Formula & Space group & Case & Theory & Remark & Top optical phonon [cm⁻¹] & expt. \\
\hline
rutile-type iridium oxide & - & under uniaxial strain of +1% in the [100] direction & DFT-HSE06 & without LO-TO splitting & 767 & unstrained IrO2 (rutile, P42/mnm): highest zone-centre phonon 752 cm⁻¹ (Raman scattering) \\
MoV₃C₄ & Pmm2 & - & DFT-PBEsol & without LO-TO splitting & 696 & - \\
NbRuCuAl & F-43m & - & DFT-PBEsol & without LO-TO splitting & 286 & - \\
CrSi₂ (chromium disilicide) & I4/mmm & - & optB88-vdW & without LO-TO splitting & 464 & CrSi2 (P6222): highest zone-centre phonon 456 cm⁻¹ (the highest Raman-active mode, at 295 K, by Raman spectroscopy, on a single crystal) \\
BaMg2Bi2 & I4/mmm & - & PET-MAD-S 1.6 (machine-learned potential) & without LO-TO splitting & 245 & - \\
Cu₂CdVS₂Se₂ & Fmm2 & - & DFT-r2SCAN & without LO-TO splitting & 395 & - \\
MgLaNi2As2 & P-3m1 & - & SevenNet-0 (machine-learned potential) & without LO-TO splitting & 245 & - \\
Hg₇Sn & Fm3̄m & - & DFT-PBEsol & without LO-TO splitting & 97 & - \\
Sc₂IrCu & Fm3̄m & - & DFT-r2SCAN & without LO-TO splitting & 269 & - \\
1T-titanium disulfide & - & under uniaxial strain of -2% in the [112̄0] direction & DFT (LDA) & without LO-TO splitting & 398 & - \\
C₆Br₄O₆Ru₂ & C2/m & external pressure of 2 GPa & PET-OMat-S+D3(BJ) (machine-learned potential) & without LO-TO splitting & 2133 & - \\
Ca₂TaN₃ & C2/c & - & HSEsol & without LO-TO splitting & 800 & - \\
TiMo2Ga9 & Fmmm & - & PET-OMat-S (machine-learned potential) & without LO-TO splitting & 255 & - \\
NbIrCo & P6₃/mmc & under uniaxial strain of +1.2% in the [112̄0] direction & DFT-r2SCAN & without LO-TO splitting & 247 & - \\
Cr₃Bi₂ & R3̄m & - & DFT-r2SCAN & without LO-TO splitting & 322 & - \\
YFe₂P₂ & I4/mmm & - & DFT-HSE06 & without LO-TO splitting & 429 & - \\